Simulation summary

According to GGA-PBEsol, a neutral Hf-on-V antisite in Hf2V3Co (R-3m) (24-atom cell, from the pure elements) has a formation energy E<sub>f</sub> of 0.84 eV.

According to HSE06+D3, a freestanding sheet of monoclinic copper aluminum ditelluride (Pm, #6) (3 layers) has a theoretical electronic band gap of 1.60 eV. Measurements on bulk CuAlTe2 (I-42d) find a band gap of 2.06 eV.

At the N12 level, a two-dimensional crystal of ordered ZrS₀.₅Se₀.₅Te (#6) (4-layer slab) (remark: doubtful) shows an E<sub>vac</sub> − E<sub>F</sub> of 4.52 eV.

At the r2SCAN meta-GGA level, trigonal Al<sub>6</sub>IrSi<sub>2</sub> (P31m, #157) shows an average DOS within approximately ±0.4 eV of the Fermi level of 0.211 states/eV per atom.